NaYS2 (space group R-3m, #166)
functional: LDA
volume: 21.2 Å³/atom
measured: volume = 22.49 Å³/atom (302 K, diffraction)